We ran DFT (PBEsol) on rutile MnF2 (space group P42/mnm) and found that its cell length a is 4.875 Å, its c-axis lattice parameter is 3.294 Å, its density ρ is 3.942 g/cc and its nearest-neighbor distance averaged over all atoms is 2.092 Å. As measured, MnF2 (P42/mnm) has a = 4.873 Å (rutile) and a density of 3.98 g/cm³ (single crystal).
We ran DFT (PBEsol) on Fe₆Co₅Ni (space group Pmmm) and found that its cell length a is 2.798 Å, its b-axis length is 5.610 Å, its c-axis lattice parameter is 8.397 Å, its density ρ is 8.674 g/cc and its nearest-neighbor distance averaged over all atoms is 2.421 Å.
When AgFeF4 (space group P21/c) is calculated with PBE+U, the cell length a is 6.189 Å, the b-axis length is 5.131 Å, the c-axis lattice parameter is 5.651 Å and the conventional unit cell angle β is 104.4 deg.
We ran DFT (PBE) on TaNb₃ (space group Fm3̄m) and found that its cell length a is 6.621 Å, its density ρ is 10.52 g/cc and its nearest-neighbor distance averaged over all atoms is 2.867 Å.
We ran DFT (PBEsol) on KScZr₂O₆ (space group Amm2) (at 8 GPa) and found that its cell length a is 8.107 Å, its b-axis length is 5.602 Å, its c-axis lattice parameter is 5.811 Å, its density ρ is 4.562 g/cc, its nearest-neighbor distance averaged over all atoms is 2.066 Å and its min. K–1NN distance is 2.803 Å.
When MnCoPtNi (space group Pmmm) is calculated with DFT (PBEsol), the cell length a is 3.586 Å, the b-axis length is 3.616 Å, the c-axis lattice parameter is 3.679 Å, the density ρ is 12.80 g/cc, the nearest-neighbor distance averaged over all atoms is 2.546 Å and the min. Pt–1NN distance is 2.546 Å.
When CSiO₄ (space group R3̄m) (at 8 GPa) is calculated with DFT (PBE), the cell length a is 4.797 Å, the c-axis lattice parameter is 24.02 Å, the density ρ is 2.166 g/cc and the nearest-neighbor distance averaged over all atoms is 1.445 Å.
We ran PBE+D3(BJ) on MgH4ZnO4 (space group P2/m) (+2.4% biaxial strain in the (100) plane) and found that its cell length a is 4.515 Å, its b-axis length is 3.260 Å, its c-axis lattice parameter is 5.640 Å, its density ρ is 3.155 g/cc, its nearest-neighbor distance averaged over all atoms is 1.206 Å and its strain along the (100) plane normal is -1.222 %.
When PbHgSeTe (space group P63mc) is calculated with PBE+D3(BJ), the cell length a is 4.396 Å, the c-axis lattice parameter is 16.79 Å, the density ρ is 7.264 g/cc, the nearest-neighbor distance averaged over all atoms is 2.810 Å, the min. Se–1NN distance is 2.610 Å and the maximum first-shell bond length around selenium is 2.610 Å.
When TiNbCl₆ (space group Fm3̄m) (at 2 GPa) is calculated with DFT (PBEsol), the cell length a is 9.423 Å, the density ρ is 2.806 g/cc, the nearest-neighbor distance averaged over all atoms is 2.343 Å, the min. Cl–1NN distance is 2.339 Å, the maximum first-shell bond length around chlorine is 2.373 Å and the ΔV/V0 is -3.090 %.
We ran DFT (PBEsol) on W₃MoSi₈ (space group C2/m) and found that its cell length a is 9.044 Å, its b-axis length is 9.062 Å, its c-axis lattice parameter is 4.522 Å, its density ρ is 9.014 g/cc, its nearest-neighbor distance averaged over all atoms is 2.595 Å and its conventional unit cell angle β is 119.9 deg.
We ran DFT (PBEsol) on delta2-molybdenum mononitride (+2% biaxial strain in the (0001) plane) and found that its cell length a is 2.886 Å, its c-axis lattice parameter is 5.586 Å, its density ρ is 9.063 g/cc, its nearest-neighbor distance averaged over all atoms is 2.174 Å, its min. N–1NN distance is 2.174 Å and its maximum first-shell bond length around nitrogen is 2.174 Å. Experiment gives unstrained MoN (hexagonal) a density of 9.18 g/cm³ (theoretical density).
We ran DFT (PBE) on La₂Zn₁₇ (space group R3̄m) (+0.75% uniaxial strain along [1-100]) and found that its cell length a is 9.178 Å, its c-axis lattice parameter is 13.32 Å, its density ρ is 7.157 g/cc, its nearest-neighbor distance averaged over all atoms is 2.670 Å, its min. La–1NN distance is 3.175 Å and its maximum first-shell bond length around lanthanum is 3.504 Å. In experiments on unstrained La2Zn17 (R-3m), a = 9.132, c = 13.334 Å (diffraction).
When Zr₂CoCu (space group Pm) (-1.5% uniaxial strain along [001]) is calculated with DFT (PBEsol), the cell length a is 3.284 Å, the b-axis length is 4.066 Å, the c-axis lattice parameter is 5.116 Å, the density ρ is 7.716 g/cc, the nearest-neighbor distance averaged over all atoms is 2.624 Å and the min. Co–1NN distance is 2.575 Å.
When CuSnF₆ (space group R3̄) is calculated with DFT (PBEsol), the cell length a is 5.174 Å, the c-axis lattice parameter is 13.88 Å, the density ρ is 4.588 g/cc and the nearest-neighbor distance averaged over all atoms is 1.986 Å. In experiments on it, a = 5.13, c = 13.82 Å (LiSbF6 type).
When MgLaLuO₄ (space group I4mm) is calculated with DFT (PBEsol), the cell length a is 3.808 Å, the c-axis lattice parameter is 11.97 Å, the density ρ is 7.694 g/cc, the nearest-neighbor distance averaged over all atoms is 2.046 Å, the min. O–1NN distance is 1.905 Å and the maximum first-shell bond length around oxygen is 2.288 Å.
We ran DFT (PBEsol) on Cd₂ZnS₂Se (space group P3m1) and found that its cell length a is 4.053 Å, its c-axis lattice parameter is 20.21 Å, its density ρ is 5.005 g/cc, its nearest-neighbor distance averaged over all atoms is 2.469 Å, its min. S–1NN distance is 2.424 Å and its maximum first-shell bond length around sulfur is 2.526 Å.
We ran PBE+U on CaNiMn₃O₈ (space group R3̄m) and found that its cell length a is 5.855 Å and its c-axis lattice parameter is 16.92 Å.
When Zr4SSe6Te (space group P3m1) (+0.5% biaxial strain in the (0001) plane) is calculated with PBE+D3(BJ), the cell length a is 3.751 Å, the c-axis lattice parameter is 24.30 Å, the density ρ is 5.599 g/cc, the nearest-neighbor distance averaged over all atoms is 2.683 Å, the min. S–1NN distance is 2.564 Å and the maximum first-shell bond length around sulfur is 2.564 Å.
When Fe₂Co₃Ni₃ (space group Pmmm) (+4.5% biaxial strain in the (001) plane) is calculated with DFT (PBEsol), the cell length a is 3.631 Å, the b-axis length is 3.668 Å, the c-axis lattice parameter is 6.500 Å, the density ρ is 8.910 g/cc, the nearest-neighbor distance averaged over all atoms is 2.433 Å and the min. Fe–1NN distance is 2.427 Å.
We ran DFT (PBE) on Li₆MnCl₈ (space group Fm3̄m) and found that its cell length a is 10.37 Å, its density ρ is 2.264 g/cc and its nearest-neighbor distance averaged over all atoms is 2.562 Å.
We ran DFT (r2SCAN) on tungsten trioxide (space group P4̄2₁m) and found that its cell length a is 7.593 Å, its c-axis lattice parameter is 3.891 Å, its density ρ is 6.864 g/cc, its nearest-neighbor distance averaged over all atoms is 1.798 Å, its min. O–1NN distance is 1.776 Å and its maximum first-shell bond length around oxygen is 2.011 Å. Measurements on WO3 (P21/c) find a density of 7.16 g/cm³.
When Cu2O (space group Pn-3m) is calculated with DFT (PBE), the cell length a is 4.299 Å, the density ρ is 5.983 g/cc, the nearest-neighbor distance averaged over all atoms is 1.861 Å, the min. Cu–1NN distance is 1.861 Å and the maximum first-shell bond length around copper is 1.861 Å. Measurements on it find a = 4.267 Å and a density of 6 g/cm³ (cubic, 298 K).
When MnFePd₃Ni₃ (space group Pmmm) is calculated with DFT (PBEsol), the cell length a is 3.659 Å, the b-axis length is 3.695 Å, the c-axis lattice parameter is 7.416 Å, the density ρ is 10.04 g/cc, the nearest-neighbor distance averaged over all atoms is 2.544 Å and the min. Pd–1NN distance is 2.538 Å.
We ran DFT (PBE) on CeRhIn₅ (space group P4/mmm) (-3.6% biaxial strain in the (001) plane) and found that its cell length a is 4.543 Å, its c-axis lattice parameter is 7.801 Å, its density ρ is 8.427 g/cc, its nearest-neighbor distance averaged over all atoms is 2.876 Å, its min. In–1NN distance is 2.742 Å and its maximum first-shell bond length around indium is 3.279 Å. Experiment gives unstrained CeRhIn5 (P4/mmm) a = 4.656, c = 7.542 Å (single crystal, single-crystal diffraction).
We ran DFT (PBE) on HZO (space group P4̄m2) (+2% uniaxial strain along [110]) and found that its cell length a is 3.633 Å, its c-axis lattice parameter is 5.242 Å, its density ρ is 8.012 g/cc, its nearest-neighbor distance averaged over all atoms is 2.078 Å, its min. Zr–1NN distance is 2.083 Å and its maximum first-shell bond length around zirconium is 2.083 Å.
We ran DFT (PBEsol) on chalcopyrite magnesium silicon nitride (space group I4̄2d) (+1% uniaxial strain along [001]) and found that its cell length a is 4.591 Å, its c-axis lattice parameter is 8.071 Å, its density ρ is 3.139 g/cc, its nearest-neighbor distance averaged over all atoms is 1.840 Å, its min. Mg–1NN distance is 2.096 Å and its maximum first-shell bond length around magnesium is 2.096 Å. Experiment gives unstrained MgSiN2 (Pna21) a density of 3.12 g/cm³ (X-ray density, X-ray powder diffraction).
When SrLaFeO₄ (space group Cmcm) is calculated with PBE+U, the cell length a is 5.532 Å, the b-axis length is 12.71 Å and the c-axis lattice parameter is 5.536 Å.
We ran DFT (PBEsol) on Pt4Se7Te (space group Cm) and found that its cell length a is 9.802 Å, its b-axis length is 7.594 Å, its c-axis lattice parameter is 8.183 Å, its density ρ is 9.914 g/cc, its nearest-neighbor distance averaged over all atoms is 2.529 Å and its conventional unit cell angle β is 126.5 deg.
When TmCo₂C (space group P6₂22) is calculated with DFT (PBE), the cell length a is 4.882 Å and the c-axis lattice parameter is 7.178 Å.
When Hf₃Nb₃Al₂C₄ (space group P3m1) (at 8 GPa) is calculated with DFT (r2SCAN), the cell length a is 3.175 Å, the c-axis lattice parameter is 18.87 Å, the density ρ is 9.235 g/cc, the nearest-neighbor distance averaged over all atoms is 2.306 Å, the min. Al–1NN distance is 2.810 Å and the maximum first-shell bond length around aluminum is 3.175 Å.
When high-temperature hexagonal cesium copper trichloride (at 0.5 GPa) is calculated with DFT (PBE), the cell length a is 7.250 Å, the c-axis lattice parameter is 5.996 Å, the density ρ is 3.684 g/cc, the nearest-neighbor distance averaged over all atoms is 2.687 Å, the min. Cl–1NN distance is 2.452 Å and the maximum first-shell bond length around chlorine is 2.452 Å. Experiment gives CsCuCl3 (α, hexagonal perovskite, P63/mmc) at ambient pressure a = 7.245, c = 6.15 Å (466 K).